K4Cl3F (Pm-3m)
functional: PET-OMAD-S (machine-learned potential)
elastic Debye temperature θD: 251.9 K

TiLi2Al (Fm-3m, no. 225)
functional: optB88-vdW
volume: 14.7 Å³/atom

RbScS2 (R-3m, no. 166)
functional: PBEsol on HSE06 bands + spin-orbit coupling
300 K electron mobility averaged over x, y and z: 36.62 cm² V⁻¹ s⁻¹
mobility of electrons within the basal plane at room temperature: 41.05 cm² V⁻¹ s⁻¹
c-axis component of the electron mobility tensor at room temperature: 27.77 cm² V⁻¹ s⁻¹

zinc-blende cadmium sulfide
functional: GW (G0W0 from PBE)
calculated energy gap: 1.98 eV
measured: band gap 2.42 eV (sphalerite, 298 K)

GaAlN2 (P3m1), -1.2% biaxial strain in the (0001) plane
functional: DFT (PBEsol)
C13: 105.5 GPa
C33: 409.8 GPa
C44: 93.81 GPa
strain energy per atom: 4.721 meV atom⁻¹
mean in-plane normal stress in the tension-positive convention: -5.578 GPa
Poisson's ratio (Hill): 0.273

rock-salt scandium arsenide (Fm-3m, no. 225), at p = 10 GPa
functional: DFT (PBEsol)
average DOS within approximately ±0.2 eV of the Fermi level: 0.137 states/eV per atom
arithmetic mean of the Voigt and Reuss shear moduli: 68.61 GPa
Hill-averaged Young's modulus: 175.2 GPa
C11: 309.9 GPa
C12: 41.29 GPa
C44: 42.21 GPa

WC-type molybdenum phosphide
functional: DFT (PBEsol)
average DOS within approximately ±0.2 eV of the Fermi level: 0.384 states/eV per atom
mean Fermi velocity ⟨vF⟩: 6.297 10⁵ m/s
ħω_p (directional average): 5.553 eV
ωp (basal plane): 5.249 eV
c-axis Drude plasma frequency: 6.116 eV
mean ρ0 × λ over crystal directions: 10.99 10⁻¹⁶ Ω m²

alpha-magnesium hydride (P42/mnm, no. 136), ε_[110] = -1%, uniaxial
functional: AM05
calculated energy gap: 3.43 eV

wurtzite BP (P63mc), +3% uniaxial strain along [0001]
functional: DFT (PBEsol)
C33: 395.6 GPa
C44: 129.8 GPa
strain energy per atom: 14.02 meV atom⁻¹
uniaxial stress (tension positive): 12.66 GPa
Poisson's ratio (Hill): 0.114
longitudinal wave velocity of the polycrystalline aggregate: 11.13 km s⁻¹
measured: unstrained BP (F-43m): Poisson's ratio 0.19

half-Heusler ScNiSb (F-43m), +0.75% biaxial strain in the (001) plane
functional: vdW-DF-cx
volume: 18.8 Å³/atom

titanium diboride (TiB2) (P6/mmm, no. 191), lattice fixed to that of MgB2
functional: DFT (r2SCAN)
C33: 294.7 GPa
C44: 169.2 GPa
ħω_p (directional average): 3.559 eV
ωp (basal plane): 3.559 eV
c-axis Drude plasma frequency: 3.560 eV
mean ρ0 × λ over crystal directions: 24.27 10⁻¹⁶ Ω m²
measured: unstrained TiB2 (hexagonal, P6/mmm): C33 440 GPa (single crystal, 298 K), C44 250 GPa (single crystal, 298 K)

HfZr2N3 (P-3m1, no. 164)
functional: DFT (PBEsol)
intrinsic resistivity at 300 K: 12.3 micro-ohm cm

δ-titanium hydride, at p = 6 GPa
functional: DFT (PBEsol)
volume: 6.7 Å³/atom
measured: TiH2 (Fm-3m) at ambient pressure: volume 7.25 Å³/atom (diffraction)

In2AlN3 (P3m1, no. 156)
functional: DFT (PBEsol)
remark: doubtful: the gap is so narrow that the bands may be inverted
direction-averaged hole mass mh (harmonic mean): 0.140 mₑ

K2NiF6 (Fm-3m)
functional: DFT (PBEsol)
minimum optical phonon frequency ω_min at the Γ point (imaginary modes negative): 72.96 cm^-1

B3 zinc oxide, (001)-plane biaxial strain: +2%
functional: DFT (PBEsol)
bulk modulus K: 141 GPa
measured: unstrained ZnO (wurtzite, P63mc): bulk modulus 143.58 GPa (single crystal, 293 K, adiabatic, Hill average, ultrasonic pulse)

CuIr3 (Pm-3m, no. 221)
functional: DFT (PBEsol)
ρ_calc: 19.54 g/cm^3
mean nearest-neighbour distance: 2.679 Å
unit-cell parameter a: 3.789 Å
average distance from Ir to its 12 nearest neighbors: 2.679 Å
average distance from Cu to its 12 nearest neighbors: 2.679 Å

Al2SbP (R-3m, no. 166)
functional: DFT (PBE)
heat of formation: -0.14 eV per atom

InAlN2 (R3m, no. 160), (0001)-plane biaxial strain: -3%
functional: DFT (PBEsol)
longitudinal wave velocity of the polycrystalline aggregate: 7.134 km s⁻¹
polycrystalline transverse sound velocity: 3.622 km s⁻¹
elastic Debye temperature θD: 523.1 K

vanadium monoboride (VB) (Cmcm, no. 63), lattice fixed to that of NiB
functional: DFT (PBE)
average DOS within approximately ±0.2 eV of the Fermi level: 0.257 states/eV per atom
mean Fermi velocity ⟨vF⟩: 3.698 10⁵ m/s

antiperovskite La3InN
functional: DFT (r2SCAN)
dimensionless electron–phonon coupling λel-ph: 0.329
electron mean free path λ (300 K): 6.705 nm

C15 TaV2 (Fd-3m, no. 227), at p = 6 GPa
functional: DFT (PBE)
volume: 14.8 Å³/atom
measured: TaV2 (Fd-3m) at ambient pressure: volume 15.29 Å³/atom (diffraction)

delafossite CuLaO2 (R-3m, no. 166)
functional: DFT (PBEsol)
remark: without LO-TO splitting
top zone-centre optical mode: 648 cm^-1
measured: highest zone-centre phonon 652 cm⁻¹ (3-layer polytype, powder, Raman)

zirconium monotelluride (ZrTe) (P-6m2, no. 187)
functional: DFT (PBE)
remark: doubtful
average DOS within approximately ±0.2 eV of the Fermi level: 0.165 states/eV per atom